| Compound | Symmetry | System | Method | Calculated energy band gap [eV] | observed |
|---|---|---|---|---|---|
| h-WO3 | P6/mmm, no. 191 | +3% shear strain between [11-20] and [1-100] | HSE06@PBE | 2.14 | WO3 (P6/mmm): band gap = 2.81 eV (nanostructure, UV-vis diffuse reflectance) |
| TlGaAs2 | P4/mmm, no. 123 | on the lattice of TlInAs2 | DFT (r2SCAN) | 0.00 | - |
| In3PAsSb | Imm2, no. 44 | - | TPSS | 0.00 | - |
| rutile-type WO2 | - | - | vdW-DF-C09 | 0.00 | - |
| Co3Pd | Pmmm | - | DFT (r2SCAN) | 0.00 | - |
| Mg2SSe | P-4m2, no. 115 | +3.6% biaxial strain in the (001) plane | GW (G0W0@PBEsol) | 4.04 | - |
| SnPtSe2S2 | - | two-dimensional crystal, +1.5% biaxial strain in its plane | DFT (PBEsol) | 0.81 | - |
| GaTaO4 | P1, no. 1 | - | DFT (PBE) | 4.10 | GaTaO4 (P2/c): band gap = 4.61 eV (powder, diffuse reflectance) |
| InSbSeTe2 | Imm2, no. 44 | +2.4% biaxial strain in the (001) plane | LAK | 0.00 | - |
| Ga2AlPAs2 | P3m1, no. 156 | - | DFT (PBEsol) | 1.02 | - |
| GeSi3O8 | Immm, no. 71 | - | HSE06@PBE | 5.87 | - |
| Cs2SnI6 double perovskite | - | +2% uniaxial strain along [111] | GLLB-SC | 1.04 | - |
| NbW2Mo | Pmmm, no. 47 | - | DFT (PBEsol) | 0.00 | - |
| HfNbIr2O8 | C2/m | +2% uniaxial strain along [001] | SCAN | 0.00 | - |
| Zn2SSe | P6_3mc, no. 186 | - | DFT (PBE) | 1.37 | - |
| HfTi2TaSi4 | Pmmm, no. 47 | - | DFT-LDA | 0.00 | - |
| AuSbF4 | Cmmm, no. 65 | - | GW (G0W0@LDA) | 2.42 | - |
| tetragonal Ruddlesden-Popper Sr3Hf2O7 | - | at 1.5 GPa | hybrid DFT (HSE06) | 5.24 | - |
| Ti3Mo2CrN6 | P3m1, no. 156 | on the lattice of Hf3Mo2CrN6 | DFT (PBEsol) | 0.00 | - |
| FeB2 | Pnma, no. 62 | -2% biaxial strain in the (010) plane | DFT (PBEsol) | 0.37 | - |
| NbGe3 | Pm-3n, no. 223 | - | SCAN | 0.00 | - |
| Ba6PtSnO2 | P4/mmm, no. 123 | - | DFT (PBE) | 0.00 | - |
| BiNbC2 | P6_3mc, no. 186 | - | vdW-DF-cx | 0.00 | - |
| SrI2 | Fm-3m, no. 225 | - | PW91 | 3.43 | - |